DFT results

With HSE06@PBE, we obtain for orthorhombic Sn2MgO4 (Imma) a computed maximum bandgap in the neighbourhood of the Fermi energy of 1.541 eV and a computed E_gap (HOMO-LUMO) of 1.541 eV.

Calculations on a C substitutional on N in cubic Ge3N4 (I-43d) (6.25% C-doped) with HSE06@PBE yield a computed maximum bandgap in the neighbourhood of the Fermi energy of 2.169 eV, a computed E_gap (HOMO-LUMO) of 2.169 eV, a total spin magnetic moment of the cell of 1 Bohr magnetons and a maximum atom-resolved spin moment of 0.236 Bohr magnetons.

Calculations on a neutral Li vacancy defect in rhombohedral Li2SbNbO6 (R-3) (40-atom supercell) with PBEsol yield a computed maximum bandgap in the neighbourhood of the Fermi energy of 2.825 eV and a computed E_gap (HOMO-LUMO) of 0.000 eV.

With HSE06, we obtain for a Co substitutional on Li in cubic MoLiCsO4 (1 out of 4) (remark: doubtful) a computed maximum bandgap in the neighbourhood of the Fermi energy of 3.534 eV. As measured, undoped MoLiCsO4 (F-43m) has an optical gap of 4.2 eV (single crystal, optical absorption edge).